Computed values

## sodium magnesium vanadium chloride NaMgVCl6 (No. 163)
r2SCAN + spin-orbit coupling results
magnetocrystalline anisotropy K: -0.12 MJ/m³
magnetocrystalline anisotropy energy: -0.16 meV per magnetic atom

## MnCu5In2 (P4/mmm)
r2SCAN + spin-orbit coupling results
magnetocrystalline anisotropy K: -0.071 MJ/m³
magnetocrystalline anisotropy energy: -0.051 meV per magnetic atom

## intermetallic Zr2Fe3Co (No. 166)
r2SCAN + spin-orbit coupling results
magnetocrystalline anisotropy K: 0.43 MJ/m³
magnetocrystalline anisotropy energy: 0.060 meV per magnetic atom
μ₀H_K: 1.2 T
magnetic hardness parameter κ: 0.80
theoretical maximum energy product: 167 kJ/m³

## sodium chromium chloride Na5CrCl8 (No. 65)
r2SCAN + spin-orbit coupling results
magnetocrystalline anisotropy K: 0.0001 MJ/m³
magnetocrystalline anisotropy energy: 0.0003 meV per magnetic atom

## strontium vanadium cobalt arsenide SrVCoAs2 (No. 119)
r2SCAN + spin-orbit coupling results
magnetocrystalline anisotropy K: -0.56 MJ/m³
magnetocrystalline anisotropy energy: -0.17 meV per magnetic atom

## lanthanum iron cobalt silicide La2FeCoSi2 (No. 115)
r2SCAN + spin-orbit coupling results
magnetocrystalline anisotropy K: 0.63 MJ/m³
magnetocrystalline anisotropy energy: 0.24 meV per magnetic atom

## intermetallic CoNi2Pt9 (No. 123)
r2SCAN + spin-orbit coupling results
magnetocrystalline anisotropy K: 2.29 MJ/m³
magnetocrystalline anisotropy energy: 0.82 meV per magnetic atom
μ₀H_K: 13 T
magnetic hardness parameter κ: 3.81
theoretical maximum energy product: 40 kJ/m³

## Fe5C2 (C2/c)
r2SCAN + spin-orbit coupling results
magnetocrystalline anisotropy K: 0.0018 MJ/m³
magnetocrystalline anisotropy energy: 0.0001 meV per magnetic atom

## scandium iron phosphide ScFe6P4 (No. 187)
r2SCAN + spin-orbit coupling results
magnetocrystalline anisotropy K: 0.18 MJ/m³
magnetocrystalline anisotropy energy: 0.025 meV per magnetic atom

## Ni2SrAsN (No. 63)
r2SCAN + spin-orbit coupling results
magnetocrystalline anisotropy K: 0.58 MJ/m³
magnetocrystalline anisotropy energy: 0.13 meV per magnetic atom

## intermetallic Ti5Co6In (No. 65)
r2SCAN + spin-orbit coupling results
magnetocrystalline anisotropy K: 0.033 MJ/m³
magnetocrystalline anisotropy energy: 0.0057 meV per magnetic atom
μ₀H_K: 0.23 T
magnetic hardness parameter κ: 0.57
theoretical maximum energy product: 25 kJ/m³

## intermetallic LaYCo2 (No. 26)
r2SCAN + spin-orbit coupling results
magnetocrystalline anisotropy K: 0.16 MJ/m³
magnetocrystalline anisotropy energy: 0.045 meV per magnetic atom

## V3Mn4Ge (Pmmm)
r2SCAN + spin-orbit coupling results
magnetocrystalline anisotropy K: 0.093 MJ/m³
magnetocrystalline anisotropy energy: 0.0091 meV per magnetic atom
μ₀H_K: 0.44 T

## Co4NiGa5 (P4/mmm)
r2SCAN + spin-orbit coupling results
magnetocrystalline anisotropy K: 0.066 MJ/m³
magnetocrystalline anisotropy energy: 0.012 meV per magnetic atom

## CoMnN2 (R3m)
r2SCAN + spin-orbit coupling results
magnetocrystalline anisotropy K: -0.47 MJ/m³
magnetocrystalline anisotropy energy: -0.060 meV per magnetic atom

## intermetallic CoPt (No. 51)
r2SCAN + spin-orbit coupling results
magnetocrystalline anisotropy K: 7.05 MJ/m³
magnetocrystalline anisotropy energy: 1.2 meV per magnetic atom
μ₀H_K: 16 T
magnetic hardness parameter κ: 2.69
theoretical maximum energy product: 243 kJ/m³
lab value: CoPt (P4/mmm): magnetic anisotropy constant = 4.9 MJ/m³

## VPdPt (Imm2)
r2SCAN + spin-orbit coupling results
magnetocrystalline anisotropy K: 2.12 MJ/m³
magnetocrystalline anisotropy energy: 0.57 meV per magnetic atom

## intermetallic Y2CoGa (No. 38)
r2SCAN + spin-orbit coupling results
magnetocrystalline anisotropy K: 0.055 MJ/m³
magnetocrystalline anisotropy energy: 0.031 meV per magnetic atom

## intermetallic TiV2Cu (No. 99)
r2SCAN + spin-orbit coupling results
magnetocrystalline anisotropy K: 0.16 MJ/m³
magnetocrystalline anisotropy energy: 0.055 meV per magnetic atom

## potassium chromium zirconium sulfide KCrZrS4 (No. 6)
r2SCAN + spin-orbit coupling results
magnetocrystalline anisotropy K: 0.013 MJ/m³
magnetocrystalline anisotropy energy: 0.014 meV per magnetic atom

## intermetallic Sr2NiRh3 (No. 166)
r2SCAN + spin-orbit coupling results
magnetocrystalline anisotropy K: 0.22 MJ/m³
magnetocrystalline anisotropy energy: 0.15 meV per magnetic atom

## MgTiCo2 (P4/mmm)
r2SCAN + spin-orbit coupling results
magnetocrystalline anisotropy K: 0.12 MJ/m³
magnetocrystalline anisotropy energy: 0.019 meV per magnetic atom

## Sc8CoAu2 (C2/m)
r2SCAN + spin-orbit coupling results
magnetocrystalline anisotropy K: 0.051 MJ/m³
magnetocrystalline anisotropy energy: 0.073 meV per magnetic atom

## intermetallic CoNi4Pt3 (No. 12)
r2SCAN + spin-orbit coupling results
magnetocrystalline anisotropy K: 2.60 MJ/m³
magnetocrystalline anisotropy energy: 0.33 meV per magnetic atom
μ₀H_K: 9.4 T
magnetic hardness parameter κ: 2.60
theoretical maximum energy product: 96 kJ/m³

## scandium iron aluminum germanide Sc3FeAl3Ge2 (No. 189)
r2SCAN + spin-orbit coupling results
magnetocrystalline anisotropy K: 0.071 MJ/m³
magnetocrystalline anisotropy energy: 0.067 meV per magnetic atom

## cesium radium chromium fluoride CsRa2Cr2F11 (No. 139)
r2SCAN + spin-orbit coupling results
magnetocrystalline anisotropy K: -0.029 MJ/m³
magnetocrystalline anisotropy energy: -0.026 meV per magnetic atom

## intermetallic NiPd6Cu (No. 12)
r2SCAN + spin-orbit coupling results
magnetocrystalline anisotropy K: 0.20 MJ/m³
magnetocrystalline anisotropy energy: 0.14 meV per magnetic atom
μ₀H_K: 2.0 T
magnetic hardness parameter κ: 1.97
theoretical maximum energy product: 13 kJ/m³

## YMn3Si2 (P6/mmm)
r2SCAN + spin-orbit coupling results
magnetocrystalline anisotropy K: 0.19 MJ/m³
magnetocrystalline anisotropy energy: 0.038 meV per magnetic atom

## iron silicide Fe5Si3 (No. 193)
r2SCAN + spin-orbit coupling results
magnetocrystalline anisotropy K: 0.14 MJ/m³
magnetocrystalline anisotropy energy: 0.016 meV per magnetic atom

## intermetallic NiRh4CuAl2 (No. 123)
r2SCAN + spin-orbit coupling results
magnetocrystalline anisotropy K: -0.39 MJ/m³
magnetocrystalline anisotropy energy: -0.25 meV per magnetic atom

## YMnPd6 (P4/mmm)
r2SCAN + spin-orbit coupling results
magnetocrystalline anisotropy K: -0.28 MJ/m³
magnetocrystalline anisotropy energy: -0.23 meV per magnetic atom

## manganese cobalt phosphide MnCoP (No. 62)
r2SCAN + spin-orbit coupling results
magnetocrystalline anisotropy K: 0.17 MJ/m³
magnetocrystalline anisotropy energy: 0.035 meV per magnetic atom
μ₀H_K: 0.39 T
magnetic hardness parameter κ: 0.42
theoretical maximum energy product: 212 kJ/m³